First-principles data

PdCrSe3 (P21/m)
functional: r2SCAN+rVV10
volume: 19.6 Å³ per atom

CuMg3SbF5 (P21)
functional: r2SCAN+rVV10
volume: 13.8 Å³ per atom

Ba2P (I4/mmm)
functional: r2SCAN+rVV10
volume: 37.7 Å³ per atom

Rh2WO6 (P321)
functional: r2SCANh
volume: 10.6 Å³ per atom

rock-salt YAs (Fm-3m)
functional: r2SCAN
volume: 24.7 Å³ per atom
experiment: volume = 24.21 Å³/atom (diffraction)

TlBiFe4O9 (Pmc21)
functional: r2SCAN
volume: 13.3 Å³ per atom

RbLiMnTe2 (I-4m2)
functional: r2SCAN+rVV10
volume: 30.1 Å³ per atom

InMoN2 (P-3)
functional: r2SCAN
volume: 12.6 Å³ per atom